Computed values

Task: estimate the GGA-PBEsol result for AlInCdO₄ (No. 160).
Answer: calculated smallest direct gap 1.086 eV

Q: What does LDA give for Ge₂SiN₄ (010) (No. 11) (t_film = 7.5 Å)?
A: The calculated smallest direct gap is 0.952 eV.

Experimentally, bulk GeO2 (hexagonal, quartz type, P3121) has a band gap of 6.6 eV.
Task: estimate the HSE06@PBE result for quartz-type germanium(IV) oxide (0001) (t_film = 7.7 Å).
Answer: calculated smallest direct gap 4.368 eV

Q: What does GGA-PBE give for a (110)-oriented film of indium monoarsenide (InAs) (approximately 13 Å thick, with P on the outermost As sites)?
A: The calculated smallest direct gap is 0.593 eV.

Q: What does GGA-PBEsol give for AlIn₂NAs₂ (100) (No. 44) (t_film = 5.8 Å)?
A: The calculated smallest direct gap is 0.173 eV.

Task: estimate the PBE0@PBE result for HfSSe (No. 156).
Answer: calculated smallest direct gap 3.211 eV

Q: What does AM05 give for GeHfO₄ (No. 65)?
A: The calculated smallest direct gap is 1.482 eV.

In the lab, bulk MoSe2 (P63/mmc) shows a smallest direct gap of 1.47 eV (single crystal, optical absorption).
Task: estimate the HSE06@PBE result for a 2D sheet of 3R-molybdenum(IV) selenide (1 layer thick).
Answer: calculated smallest direct gap 2.171 eV

Task: estimate the GGA-PBE result for the (100) facet of hafnium titanate (HfTiO₄) (No. 113) (t_film = 9.5 Å).
Answer: calculated smallest direct gap 3.001 eV

Experiment gives Ga2O3 (R-3c) a smallest direct gap of 5.32 eV (corundum).
Q: What does HSE06@PBE give for corundum-type gallium sesquioxide?
A: The calculated smallest direct gap is 4.663 eV.

Task: estimate the GGA-PBE result for Al₃B₂P₂As₃ (11-20) (No. 160) (t_film = 7.5 Å).
Answer: calculated smallest direct gap 1.020 eV

Q: What does GGA-PBEsol give for Al₂CuSiN₄ (11-20) (No. 187) (t_film = 6.3 Å)?
A: The calculated smallest direct gap is 0.477 eV.

Q: What does GGA-PBEsol give for the (11-20) surface of GaVC2 (P63mc) (6.6 Å film)?
A: The calculated smallest direct gap is 0.565 eV.

Task: estimate the PBE0@PBE result for a 2D sheet of PtSnS₄ (No. 12) (3-layer slab).
Answer: calculated smallest direct gap 2.578 eV

Task: estimate the PBE0@PBE result for Hf₂MgO₅ (No. 63).
Answer: calculated smallest direct gap 7.216 eV

Task: estimate the PW91 result for Al₅P₂As₃ (100) (No. 44) (t_film = 7.9 Å).
Answer: calculated smallest direct gap 1.288 eV

Q: What does rVV10 give for GeSc₂SeTe₃ (010) (No. 44) (t_film = 8.8 Å)?
A: The calculated smallest direct gap is 0.740 eV.

Q: What does HSE give for KSbO₂ (No. 15)?
A: The calculated smallest direct gap is 2.852 eV.

In the lab, GaP0.5As0.5 (alloy, F-43m) shows a smallest direct gap of 2.04 eV (polycrystal, 1e+17 carriers per cm³, 300 K, electroreflectance).
Q: What does GGA-PBEsol give for the (11-20) surface of Ga2PAs (P3m1) (5.9 Å film)?
A: The calculated smallest direct gap is 0.904 eV.

Q: What does PBE0@PBE give for the (11-20) surface of InGaAlP3 (P3m1) (4.0 Å film)?
A: The calculated smallest direct gap is 3.482 eV.

Q: What does GGA-PBE give for TaGaC₂ (11-20) (No. 160) (t_film = 5.2 Å) (remark: doubtful: the gap is so narrow that the bands may be crossed or inverted)?
A: The calculated smallest direct gap is 0.644 eV.

Q: What does GGA-PBE give for Sc₂LuN₃ (010) (No. 71) (t_film = 6.9 Å) (remark: doubtful: the gap is so narrow that the bands may be crossed or inverted)?
A: The calculated smallest direct gap is 0.117 eV.

Task: estimate the PBEsol+D3(BJ) result for a 2D sheet of GeAsSe (No. 52) (2-layer slab).
Answer: calculated smallest direct gap 1.791 eV

Q: What does HSE06@PBE give for In2AlPAs2 (Imm2)?
A: The calculated smallest direct gap is 1.256 eV.

Task: estimate the HSE06@PBE result for GeSnO₄ (010) (No. 65) (t_film = 10.0 Å).
Answer: calculated smallest direct gap 2.616 eV

Experimentally, bulk Tl3AsSe3 (R3m) has a band gap of 1.3 eV.
Task: estimate the HSE06@PBE result for the (11-20) facet of thallium arsenic selenide (Tl₃AsSe₃) (No. 160) (t_film = 14.7 Å).
Answer: calculated smallest direct gap 1.334 eV

Task: estimate the HSE result for the (11-20) surface of Hg3S2Te (P3m1) (8.5 Å film).
Answer: calculated smallest direct gap 1.448 eV

Task: estimate the HSEsol result for In2GaAs3 (I-4m2).
Answer: calculated smallest direct gap 0.519 eV

Q: What does rev-vdW-DF2 give for a sheet of BaSnF4 (P4/nmm) (2 layers)?
A: The calculated smallest direct gap is 3.507 eV.

Measurements on SnO2 (P42/mnm) find a band gap of 3.5 eV (n-type electrode).
Q: What does r²SCAN give for the (0001) facet of tin(IV) oxide (SnO₂) (No. 152) (t_film = 6.3 Å)?
A: The calculated smallest direct gap is 1.953 eV.

Task: estimate the GGA-PBEsol result for IrSbTe (No. 29).
Answer: calculated smallest direct gap 0.781 eV

Q: What does LDA give for GaBP₂ (11-20) (No. 160) (t_film = 3.5 Å)?
A: The calculated smallest direct gap is 1.498 eV.